CsIF2 (space group R-3m) was studied in PET-MAD-S 1.6 (machine-learned potential), where its volume equals 33.1 A^3/atom.
Within rMS-RPBEl, CuAu-type copper indium sulfide (+1% uniaxial strain along [110]) is found to have a volume of 21.7 A^3/atom. Experimentally, unstrained CuInS2 (I-42d) has a volume of 21.22 Å³/atom (diffraction).
C24H18N6 (space group P-1) was studied in r2SCAN+D3(BJ), where its volume equals 9.7 A^3/atom. As measured, it has a volume of 10.20 Å³/atom (298 K, diffraction).
Within r2SCAN+D3(BJ), potassium hydrogen sulfide (space group Pmm2, no. 25) is found to have a volume of 20.3 A^3/atom.
NbSr₂N₃ (space group C2/c, no. 15) was studied in GGA-PBEsol, where its volume equals 17.3 A^3/atom.
Within MACE-MPA-0 (machine-learned potential), Fe₅Si (space group P6̄2m, no. 189) is found to have a volume of 11.4 A^3/atom.
Within HSE06, zinc-blende magnesium sulfide is found to have a volume of 22.7 A^3/atom. Experimentally, MgS (Fm-3m) has a volume of 17.61 Å³/atom (diffraction).
Within MS0, K₂CaSe₂ (space group P3̄m1, no. 164) (-0.8% biaxial strain in the (10-10) plane) is found to have a volume of 31.8 A^3/atom.
Ga₃CdCa (space group I4̄m2, no. 119) was studied in PET-MAD-S 1.6 (machine-learned potential), where its volume equals 20.9 A^3/atom.
Within r²SCAN, Cu₄MgCaSr₂Sb₄ (space group C2/m, no. 12) is found to have a volume of 23.7 A^3/atom.
Within r²SCAN, Ga₃Cu₂Ti₃ (space group P6̄2m, no. 189) is found to have a volume of 14.9 A^3/atom.
Within HSE06+D3, C₅N₄ (space group R3c, no. 161) (+3% biaxial strain in the (11-20) plane) is found to have a volume of 15.9 A^3/atom.
Within PET-OMat-S (machine-learned potential), ordered Ge₂.₅Si₁.₅C₃ (space group Cm, no. 8) (+1% biaxial strain in the (001) plane) is found to have a volume of 13.2 A^3/atom.
Au₂U (space group Cmcm, no. 63) was studied in SevenNet-0 (machine-learned potential) (remark: doubtful: it relaxed to a cell whose proportions differ from the given one's by over 8%), where its volume equals 22.2 A^3/atom. In the lab, Au2U (P-3m1) shows a volume of 20.30 Å³/atom (diffraction).
CoIr2Pd3 (space group R32) was studied in SevenNet-0 (machine-learned potential), where its volume equals 14.3 A^3/atom.
Within MACE-MPA-0 (machine-learned potential), Na2BiFeO4 (space group P2/m) is found to have a volume of 13.3 A^3/atom.
Within MS1, Au (space group Fm-3m) (-1.2% uniaxial strain along [110]) is found to have a volume of 16.9 A^3/atom. In the lab, unstrained Au (Fm-3m) shows a volume of 16.96 Å³/atom (diffraction).
Within MACE-MPA-0 (machine-learned potential), Fe2Ni (space group Immm) is found to have a volume of 11.5 A^3/atom.
CoRhSr₂Si₂ (space group P4̄m2, no. 115) (+3.6% biaxial strain in the (001) plane) was studied in GGA-PBEsol, where its volume equals 23.0 A^3/atom.
Within SevenNet-l3i5 (machine-learned potential), B2 uranium antimonide is found to have a volume of 26.0 A^3/atom. Experimentally, USb (Fm-3m) has a volume of 29.66 Å³/atom (diffraction).
Within PET-OMAD-S (machine-learned potential), GaCu₂PdSc₄ (space group R3̄m, no. 166) (+1% biaxial strain in the (11-20) plane) is found to have a volume of 17.4 A^3/atom.
Within r²SCAN, B₆NP₅ (space group Pmm2, no. 25) (+1.5% biaxial strain in the (001) plane) is found to have a volume of 10.9 A^3/atom.
BaAsF (space group Cmcm) was studied in vdW-DF3-opt2, where its volume equals 24.0 A^3/atom.
Within vdW-DF3-opt1, Pd3In (space group Pm-3m) (+1.6% uniaxial strain along [111]) is found to have a volume of 15.9 A^3/atom.
Within HSE06, Pd₃Pt₂Si₄ (space group P3m1, no. 156) (at 5 GPa) is found to have a volume of 15.4 A^3/atom.
Within r²SCAN, Al₂CuCoRu₂Ti₂ (space group I4̄, no. 82) is found to have a volume of 13.3 A^3/atom.
A15 AuTa₃ (space group Pm3̄n, no. 223) was studied in GGA-PBEsol, where its volume equals 17.4 A^3/atom. As measured, it has a volume of 17.78 Å³/atom (diffraction).
Within rev-vdW-DF2, laughing gas (space group Pnma, no. 62) (at 4 GPa) is found to have a volume of 11.9 A^3/atom.
Within GGA-PBEsol, In₂CaSb (space group P4/mmm, no. 123) is found to have a volume of 25.9 A^3/atom.
ordered In₀.₇₅Ga₀.₂₅As₀.₇₅P₀.₂₅ (space group P4/mmm, no. 123) (+1.2% biaxial strain in the (001) plane) was studied in GGA-PBEsol, where its volume equals 21.5 A^3/atom.
PbHgSe2 (space group Amm2) (at 4 GPa) was studied in LDA, where its volume equals 23.2 A^3/atom.
V3GaC (space group Pm-3m) was studied in HSE06 (remark: doubtful), where its volume equals 13.2 A^3/atom.